How well do first-principles methods describe η2-CuAl (C2/m)?

Volume
- calculated, BLYP: 14.68 Å³/atom
- calculated, DFT (PBEsol): 13.61 Å³/atom
- calculated, PET-OMAD-S (machine-learned potential): 13.6 Å³/atom
- calculated, r2SCAN meta-GGA: 13.68 Å³/atom
- calculated, SevenNet-0 (machine-learned potential): 14 Å³/atom
- calculated, r2SCANh: 13.67 Å³/atom
- calculated, EAM (force field): 13.44 Å³/atom
- calculated, PET-MAD-S 1.6 (machine-learned potential): 13.68 Å³/atom
- calculated, MACE-MPA-0 (machine-learned potential): 14.04 Å³/atom
- calculated, DFT-LDA: 13.25 Å³/atom
- calculated, r2SCAN+rVV10: 13.59 Å³/atom
- calculated, PET-OMat-S (machine-learned potential): 13.97 Å³/atom
- calculated, DFT (PBE): 14.13 Å³/atom
- expt.: 14.03 Å³/atom (diffraction)
- expt.: 14.03 Å³/atom (diffraction)

Young's modulus
- calculated, r2SCAN meta-GGA: 196 GPa
- calculated, r2SCAN+rVV10: 200 GPa
- calculated, DFT (PBEsol): 189 GPa
- expt.: 155 GPa

Resistivity at 300 K
- calculated, phonons alone in r2SCAN, at 300 K: 4.79 μΩ cm
- calculated, r2SCAN meta-GGA: 4.79 μΩ cm
- calculated, DFT (PBEsol): 4.73 μΩ cm
- expt.: 11.4 μΩ cm
- expt.: 8.7 μΩ cm (295 K)